| Compound | Symmetry | Case | Functional | Atomic volume [Å^3/atom] | experiment |
|---|---|---|---|---|---|
| hexagonal InNi<sub>4</sub>Ge | P-6m2, no. 187 | - | GGA-PBEsol | 12.4 | - |
| Ni2AsBr | P-6m2 | at 5 GPa | GGA-PBEsol | 15.0 | - |
| orthorhombic Sn<sub>2</sub>Al<sub>2</sub>Ba<sub>3</sub> | Immm, no. 71 | +2.4% biaxial strain in the (001) plane | r²SCAN | 37.2 | unstrained Sn2Al2Ba3 (Immm): volume = 35.41 Å³/atom (diffraction) |
| tetragonal NbAlO<sub>4</sub> | P-4m2, no. 115 | - | MACE-MPA-0 (machine-learned potential) | 10.2 | - |
| delafossite CuInO2 | R-3m | +1.6% biaxial strain in the (11-20) plane | PBEsol+D3(BJ) | 13.5 | unstrained CuInO2 (R-3m): volume = 13.60 Å³/atom (diffraction) |
| orthorhombic SnSi<sub>11</sub> | C222, no. 21 | +1.5% biaxial strain in the (001) plane | PET-MAD-S 1.6 (machine-learned potential) | 16.7 | - |
| orthorhombic SnSi<sub>3</sub> | Pmma, no. 51 | - | GGA-PBEsol | 22.9 | - |
| rhombohedral PbSi<sub>4</sub>C<sub>5</sub> | R3m, no. 160 | - | GFN1-xTB (tight binding) | 12.3 | - |
| cubic Hf<sub>2</sub>SrBaO<sub>6</sub> | Fm-3m, no. 225 | - | MACE-MPA-0+D3(BJ) (machine-learned potential) | 14.3 | - |
| VWO5 | I4mm | - | GGA-PBE | 16.8 | - |
| CaC2-type BaO<sub>2</sub> | - | - | optB88-vdW | 16.9 | volume = 16.52 Å³/atom (diffraction) |
| orthorhombic Ti<sub>3</sub>WSi<sub>4</sub> | Pmm2, no. 25 | - | PET-OMAD-S (machine-learned potential) | 14.5 | - |
| WN2 | P-6m2 | -1% uniaxial strain along [1-100] | GGA-PBEsol | 9.4 | unstrained WN2 (R-3m): volume = 13.18 Å³/atom (diffraction) |
| AsTaO4 | Cmmm | - | GGA-PBEsol | 12.0 | - |
| orthorhombic Ga<sub>2</sub>In<sub>6</sub>Te<sub>7</sub>S | Amm2, no. 38 | at 2 GPa | GGA-PBE | 29.1 | - |
| Sc2InN3 | I4/mmm | -0.5% biaxial strain in the (001) plane | GGA-PBE | 12.0 | - |